Computed values

vdW-DF-cx gives cubic SrCu in Pm-3m, no. 221 a longitudinal speed of sound in a polycrystal of 3.530 km/s, a transverse speed of sound in a polycrystal of 1.874 km/s and an elastic Debye temperature of 213.7 K.
PBEsol gives TaNbCo3Ni3 in Amm2 a longitudinal speed of sound in a polycrystal of 6.047 km/s, a transverse speed of sound in a polycrystal of 3.203 km/s and an elastic Debye temperature of 469.7 K.
MACE-MPA-0 (machine-learned potential) gives YRhZn4 in F-43m a longitudinal speed of sound in a polycrystal of 5.193 km/s, a transverse speed of sound in a polycrystal of 2.849 km/s and an elastic Debye temperature of 378.9 K.
MACE-MPA-0 (machine-learned potential) gives B20 manganese monosilicide in P2_13, no. 198 a longitudinal speed of sound in a polycrystal of 7.484 km/s, a transverse speed of sound in a polycrystal of 4.526 km/s and an elastic Debye temperature of 655.0 K. Experimentally, it has a Debye temperature of 660 K (single crystal, from elastic constants, from measured low-temperature elastic constants).
PET-OMat-S (machine-learned potential) gives MnTaMoIr in F-43m a longitudinal speed of sound in a polycrystal of 4.904 km/s, a transverse speed of sound in a polycrystal of 2.646 km/s and an elastic Debye temperature of 354.5 K.
r²SCAN gives tetragonal PdNi2Cd in P4/mmm, no. 123 a longitudinal speed of sound in a polycrystal of 4.791 km/s, a transverse speed of sound in a polycrystal of 2.349 km/s and an elastic Debye temperature of 327.1 K.
PET-OMat-S (machine-learned potential) predicts that pyrite platinum diphosphide has a longitudinal speed of sound in a polycrystal of 6.006 km/s, a transverse speed of sound in a polycrystal of 3.651 km/s and an elastic Debye temperature of 478.5 K.
HISS gives tetragonal SrAg2Te2 in I4/mmm, no. 139 a longitudinal speed of sound in a polycrystal of 3.001 km/s, a transverse speed of sound in a polycrystal of 1.339 km/s and an elastic Debye temperature of 148.1 K.
SevenNet-l3i5 (machine-learned potential) predicts that cubic LuIn3 in Pm-3m, no. 221 (in the unit cell of NpIn3) has a longitudinal speed of sound in a polycrystal of 2.633 km/s, a transverse speed of sound in a polycrystal of 1.067 km/s and an elastic Debye temperature of 122.9 K. As measured, unstrained LuIn3 (AuCu3 type, Pm-3m) has a Debye temperature of 151 K (single crystal, Bloch-Grüneisen fit to resistivity).
PET-OMat-S (machine-learned potential) predicts that cubic V4RhPt in F-43m, no. 216 has a longitudinal speed of sound in a polycrystal of 5.548 km/s, a transverse speed of sound in a polycrystal of 3.019 km/s and an elastic Debye temperature of 420.1 K.
PET-OMat-S (machine-learned potential) gives RhGe2 in Fm-3m a longitudinal speed of sound in a polycrystal of 4.170 km/s, a transverse speed of sound in a polycrystal of 1.278 km/s and an elastic Debye temperature of 166.8 K.
PBEsol gives tetragonal NbWMn2 in P4/mmm, no. 123 (P4/mmm configuration, 67% heteroatomic pairs) a longitudinal speed of sound in a polycrystal of 5.788 km/s, a transverse speed of sound in a polycrystal of 2.790 km/s and an elastic Debye temperature of 393.0 K.
SevenNet-l3i5 (machine-learned potential) gives cubic Hf4Ta4Ti7Mn in P-43m, no. 215 a longitudinal speed of sound in a polycrystal of 3.774 km/s, a transverse speed of sound in a polycrystal of 1.189 km/s and an elastic Debye temperature of 152.9 K.
PBEsol gives NbCo2Pt in P4/mmm a longitudinal speed of sound in a polycrystal of 5.943 km/s, a transverse speed of sound in a polycrystal of 3.354 km/s and an elastic Debye temperature of 474.1 K.
PBEsol gives cubic Co7Au in Fm-3m, no. 225 (remark: doubtful: the cell is unstable against strain in DFT) a longitudinal speed of sound in a polycrystal of 5.779 km/s, a transverse speed of sound in a polycrystal of 3.069 km/s and an elastic Debye temperature of 455.7 K.
PBEsol predicts that orthorhombic Mn2Co3Au3 in Pmmm, no. 47 (in the unit cell of Mn2Pd3Au3) has a longitudinal speed of sound in a polycrystal of 3.460 km/s, a transverse speed of sound in a polycrystal of 1.857 km/s and an elastic Debye temperature of 248.8 K.
N12 gives cubic LiVPtZn in F-43m, no. 216 (in the unit cell of LiNbPtZn) a longitudinal speed of sound in a polycrystal of 4.330 km/s, a transverse speed of sound in a polycrystal of 2.490 km/s and an elastic Debye temperature of 339.0 K.
PBEsol predicts that Al7N2P2As3 in Cm has a longitudinal speed of sound in a polycrystal of 6.848 km/s, a transverse speed of sound in a polycrystal of 3.757 km/s and an elastic Debye temperature of 478.4 K.
PBEsol gives CoNi2Hg in P4/mmm (on the lattice of CoNi2Zn) a longitudinal speed of sound in a polycrystal of 6.028 km/s, a transverse speed of sound in a polycrystal of 2.797 km/s and an elastic Debye temperature of 422.5 K.